First-principles data

According to PBEsol, Au2Sc (100) (I4/mmm) (3.5 Å slab) has an avg. NN distance r_NN of 2.682 Å, a film thickness t from the outermost nuclear positions of 1.939 Å and a minimum interatomic distance of 2.682 Å.
At the LDA level, CSi3 (P3m1) shows a DOS within ~0.4 eV of E_F of 0.230 states/eV per atom.
At the optB86b-vdW level, the (100) surface of NiSi (Pmmn) (17.7 Å film) (remark: doubtful: it includes the strain energy of another functional's geometry) shows a surface formation energy of 1.79 J/m².
According to PBEsol, the (11-20) surface of CsBrF6 (R-3) (8.0 Å film) has a surface formation energy of 0.06 J/m².
According to r²SCAN, CoPtSi2 (010) (Pmc21) (11.8 Å slab) has an electron work function of 4.72 eV.
At the PBEsol level, Co4GeHfSi3Zr (Amm2) shows an enthalpy of formation of -0.77 eV atom⁻¹.
At the PBEsol level, Pb3ZrTi2O9 (Pm) shows a mean atomic volume of 13.2 A^3/atom.
When bulk As2In3P (alloy, F-43m) is measured, the band gap is 0.7 eV (0 K, transmission edge and photoluminescence). At the HSE06 level, As2In3P (100) (Imm2) (4.3 Å slab) shows a calculated direct gap E_g,dir of 2.331 eV.
According to SCAN, Al2AsBP2 (100) (Imm2) (7.3 Å slab) has an ionization energy of 5.81 eV.
In experiments on SnO2 (P42/mnm), the transverse speed of sound is 3.809 km/s (single crystal, Voigt-Reuss-Hill average of ultrasonic elastic constants) and the Debye temperature is 570 K. In experiments on SnO2 (rutile, P42/mnm), the longitudinal speed of sound is 7.14 km/s (polycrystal). According to PBEsol, pyrite-type SnO2 (Pa-3) has a longitudinal sound velocity v_l (polycrystalline) of 6.866 km s⁻¹, a polycrystalline transverse sound velocity of 3.756 km s⁻¹ and a Debye temperature from elastic constants of 557.8 K.
At the rev-vdW-DF2 level, S3SeW2 (Pm) shows a calculated direct gap E_g,dir of 1.570 eV.
At the PBEsol level, M'-O4TaY (010) (P2/c) (10.8 Å slab) shows an ionization energy of 7.63 eV.
According to PBE, Co3Fe (Pm-3m) has a bulk modulus B of 202 GPa.
At the vdW-DF level, GaInS2 (R3m) shows an effective mass of electrons of 0.16 m_0.
At the PW91 level, a neutral C-site vacancy (site 2 of 2) in C2NTa6 (P312) (vs. pure elements, 27 atoms/cell) (remark: doubtful: it includes the strain energy of another functional's geometry) shows a defect formation energy of 2.33 eV.
At the rev-vdW-DF2 level, MoSeTe (P63mc) shows a wavenumber of the lowest-lying optical phonon at the Brillouin zone centre (negative if imaginary) of 26.59 cm^-1.
According to optB88-vdW, Mo substituting for Nb in NbPb2 (P6222) (16.7% Mo doping) has a DOS within ~0.4 eV of E_F of 0.602 states/eV per atom.
At the r²SCAN level, CGe5Si2 (11-20) (P3m1) (5.6 Å slab) (remark: doubtful) shows a DOS within ~0.2 eV of E_F of 0.205 states/eV per atom.
According to rigid-ion Morse (force field), MgO2Zn (11-20) (P3m1) (6.5 Å slab) has a surface formation energy of 1.27 J/m².
According to PBE, Cu3Ni (Fm-3m) has a DOS within ~0.4 eV of E_F of 0.514 states/eV per atom.
At the PBEsol level, Si substituting for As (next to 4 Al) in Al2As2GaP (P3m1) (1 in every 8 substituted) shows an a-axis lattice constant of 3.947 Å, a cell parameter along the c axis of 9.789 Å, a mean distance between the dopant and its 4 nearest neighbours of 2.429 Å and a per-atom volume change ΔV/V_0 of 0.107 %.
According to PBEsol, a thin (0001)-oriented layer of In3Ni2 (thickness ≈ 11 Å) has a DOS within ~0.2 eV of E_F of 0.473 states/eV per atom.
At the PBE level, InNaTe2 (101) (I4/mcm) (8.1 Å slab) shows a calculated band gap of 1.11 eV.
According to r2SCAN+D3(BJ), a 2D slab of MoS6W2 (Cm) (1 monolayer) has an orientationally averaged effective hole mass (harmonic average) of 0.611 m_0.
At the PBEsol level, a thin (001)-oriented layer of GeSiTi (slab thickness of about 9 Å, indexed in the ordered cell, Ge atoms nearest the surface replaced with Pd) shows an avg. NN distance r_NN of 2.541 Å, a thickness excluding van der Waals radii of 6.827 Å and a distance from a substituted site to the nearest host atom in the film of 2.651 Å.
At the LDA level, Sb substituting for P in FeLiP (P4/nmm) (1 in every 8 substituted) (remark: doubtful) shows a DOS within ~0.4 eV of E_F of 0.510 states/eV per atom.
According to r²SCAN, MnPd4Zn (010) (P21/m) (6.2 Å slab) (remark: not the ground state; doubtful: it includes the strain energy of another functional's geometry) has a surface formation energy of 1.58 J/m².
As measured, Pt (Fm-3m) has a longitudinal speed of sound of 3.96 km/s (polycrystal, 293 K), a transverse speed of sound of 1730 m/s (293 K) and a Debye temperature of 225 K (fcc, 298 K). According to LDA, Pt (Fm-3m) has a longitudinal sound velocity v_l (polycrystalline) of 4.276 km s⁻¹, a polycrystalline transverse sound velocity of 1.758 km s⁻¹ and a Debye temperature from elastic constants of 241.7 K.
At the PBE+D3(BJ) level, a sheet of 2H-VS2 (P63/mmc) (5 layers) shows a calculated band gap of 0.00 eV.
At the PBEsol level, TiW4 (010) (Fmmm) (6.7 Å slab) shows a calculated band gap of 0.00 eV.
Experiment gives MgP2Si (I-42d) a volume of 20.65 Å³/atom (diffraction). At the PET-OMAD-S (machine-learned potential) level, MgP2Si (Pna21) shows a mean atomic volume of 20.9 A^3/atom.
According to PBE, As3GaIn4P2 (100) (Imm2) (6.4 Å slab) has a calculated direct gap E_g,dir of 0.817 eV.